Within DFT-LDA, AgCuGa2Se4 [I-4] (pressure: 6 GPa) (remark: without LO-TO splitting) is found to have a highest phonon wavenumber at q = 0 (without LO–TO splitting) of 286 cm-1. Within optPBE-vdW, SrMg2H6 [P-31m] (-0.75% biaxial strain in the (11-20) plane) (remark: without LO-TO splitting) is found to have a highest phonon wavenumber at q = 0 (without LO–TO splitting) of 1345 cm-1. SrCa5Se6 [C2/m] was studied in DFT (PBEsol) (remark: without LO-TO splitting), where its highest phonon wavenumber at q = 0 (without LO–TO splitting) equals 243 cm-1. As4Se3 [R-3m] (at 3 GPa) was studied in vdW-DF3-opt1 (remark: without LO-TO splitting), where its highest phonon wavenumber at q = 0 (without LO–TO splitting) equals 263 cm-1. NaLi2P [R3m] was studied in SG4 (remark: without LO-TO splitting), where its highest phonon wavenumber at q = 0 (without LO–TO splitting) equals 478 cm-1. Within r2SCAN meta-GGA, WTi5 [C2/m] (remark: without LO-TO splitting) is found to have a highest phonon wavenumber at q = 0 (without LO–TO splitting) of 270 cm-1. ordered Cd0.4Hg0.2Zn0.4Te [R3m] was studied in Stillinger-Weber (force field) (remark: without LO-TO splitting), where its highest phonon wavenumber at q = 0 (without LO–TO splitting) equals 264 cm-1. GaAs (+1.2% [111] uniaxial strain) was studied in DFT-LDA (remark: without LO-TO splitting), where its highest phonon wavenumber at q = 0 (without LO–TO splitting) equals 272 cm-1. In experiments on unstrained GaAs (F-43m), the highest zone-centre phonon is 268.2 cm⁻¹ (far-infrared ellipsometry). Within PET-OMat-S (machine-learned potential), CaCuNiP2 [I-4m2] (remark: without LO-TO splitting) is found to have a highest phonon wavenumber at q = 0 (without LO–TO splitting) of 388 cm-1. Within DFT (PBEsol), MgAgSn2 [P4/mmm] (remark: without LO-TO splitting) is found to have a highest phonon wavenumber at q = 0 (without LO–TO splitting) of 208 cm-1. Within PET-OMat-S (machine-learned potential), Ba2Ni2SnSbGe4 [Amm2] (at the lattice parameters of Ba2Pt2SnSbGe4) (remark: without LO-TO splitting) is found to have a highest phonon wavenumber at q = 0 (without LO–TO splitting) of 165 cm-1. Sr2LuWO6 [C2/m] was studied in DFT (PBEsol) (remark: without LO-TO splitting), where its highest phonon wavenumber at q = 0 (without LO–TO splitting) equals 799 cm-1. Within PET-OMAD-S (machine-learned potential), K2CdSiSe4 [I-42m] (remark: without LO-TO splitting) is found to have a highest phonon wavenumber at q = 0 (without LO–TO splitting) of 393 cm-1. Pb2MgSn3Se6 [C2/m] was studied in r2SCAN meta-GGA (remark: without LO-TO splitting), where its highest phonon wavenumber at q = 0 (without LO–TO splitting) equals 263 cm-1. Within rVV10, LaCl2Br [R-3m] (remark: without LO-TO splitting) is found to have a highest phonon wavenumber at q = 0 (without LO–TO splitting) of 257 cm-1. Within PET-OMAD-S (machine-learned potential), NbMo [Cmm2] (remark: without LO-TO splitting) is found to have a highest phonon wavenumber at q = 0 (without LO–TO splitting) of 239 cm-1. Within DFT (PBEsol), open-framework Si (Si24) [Cmcm] (-0.8% uniaxial strain along [010]) (remark: without LO-TO splitting) is found to have a highest phonon wavenumber at q = 0 (without LO–TO splitting) of 535 cm-1. As measured, unstrained Si (diamond cubic, Fd-3m) has a highest zone-centre phonon of 520 cm⁻¹ (single crystal, micro-Raman). Within DFT (PBEsol), Cd2Hg2ZnS5 [I-4m2] (remark: without LO-TO splitting) is found to have a highest phonon wavenumber at q = 0 (without LO–TO splitting) of 291 cm-1. AlSe [R-3m] (on the lattice of AlTe) was studied in r2SCAN+D3(BJ) (remark: without LO-TO splitting), where its highest phonon wavenumber at q = 0 (without LO–TO splitting) equals 428 cm-1. HfTa2O7 [Pa-3] was studied in DFT (PBEsol) (remark: without LO-TO splitting), where its highest phonon wavenumber at q = 0 (without LO–TO splitting) equals 1002 cm-1. Within SOGGA, Sr2Se3 [I41md] (remark: without LO-TO splitting) is found to have a highest phonon wavenumber at q = 0 (without LO–TO splitting) of 240 cm-1. wurtzite BP was studied in r2SCAN meta-GGA (remark: without LO-TO splitting), where its highest phonon wavenumber at q = 0 (without LO–TO splitting) equals 815 cm-1. When BP (zinc blende, F-43m) is measured, the highest zone-centre phonon is 794 cm⁻¹ (300 K, Raman scattering). Within CHGNet 0.3.0 (machine-learned potential), BaCrF6 [R-3m] (pressure: 8 GPa) (remark: without LO-TO splitting) is found to have a highest phonon wavenumber at q = 0 (without LO–TO splitting) of 522 cm-1. Cu2SnSeTe2 [Cmc21] was studied in DFT (PBEsol) (remark: without LO-TO splitting), where its highest phonon wavenumber at q = 0 (without LO–TO splitting) equals 201 cm-1. Within MACE-MPA-0 (machine-learned potential), Y5AsSb4 [I4/mmm] (remark: without LO-TO splitting) is found to have a highest phonon wavenumber at q = 0 (without LO–TO splitting) of 175 cm-1. Within PET-MAD-S 1.6 (machine-learned potential), CuInAl3GaO8 [R3m] (-1.5% (0001) biaxial strain) (remark: without LO-TO splitting) is found to have a highest phonon wavenumber at q = 0 (without LO–TO splitting) of 782 cm-1. Hf2PtSe6 [P-3m1] was studied in r2SCAN+D3(BJ) (remark: without LO-TO splitting), where its highest phonon wavenumber at q = 0 (without LO–TO splitting) equals 235 cm-1. Sb2GaN2As [P3m1] (at the lattice parameters of In2GaN2As) was studied in PET-OMat-S (machine-learned potential) (remark: without LO-TO splitting), where its highest phonon wavenumber at q = 0 (without LO–TO splitting) equals 459 cm-1. Within DFT (PBEsol), BAl3N2P2 [P3m1] (remark: without LO-TO splitting) is found to have a highest phonon wavenumber at q = 0 (without LO–TO splitting) of 1192 cm-1. NbRhCu [I4mm] was studied in PET-OMat-S (machine-learned potential) (remark: without LO-TO splitting), where its highest phonon wavenumber at q = 0 (without LO–TO splitting) equals 223 cm-1. Within DFT (PBEsol), Nb3Mo4Cu [I4/mmm] (remark: without LO-TO splitting) is found to have a highest phonon wavenumber at q = 0 (without LO–TO splitting) of 253 cm-1. ordered BaTe0.2Se0.8 [Immm] was studied in r2SCAN meta-GGA (remark: without LO-TO splitting), where its highest phonon wavenumber at q = 0 (without LO–TO splitting) equals 149 cm-1.